Computed values

Crystal	Space group	System	Method	Result	experiment
tetragonal O4 Ta1 Y1	P4̄m2, no. 115	-	PBEsol	energy of formation -3.14 eV/atom	O4 Ta1 Y1 (M' monoclinic, P2/c): formation enthalpy -2067 kJ/mol (powder, 298 K, oxide melt solution calorimetry with literature oxide enthalpies)
tetragonal Cl5 Cs3 Zn1	I4/mcm, no. 140	+3% uniaxial deformation along [110]	PBEsol	calculated smallest direct gap 4.353 eV	-
tetragonal In2 Se4 Sn1	I4̄m2, no. 119	-	r²SCAN	energy of formation -0.49 eV/atom	-
Y2ScInN4	R-3m	-	LDA	lattice constant a 3.327 Å; lattice constant c 31.88 Å; density 6.415 g/cm³; mean distance to the nearest neighbour 2.318 Å	-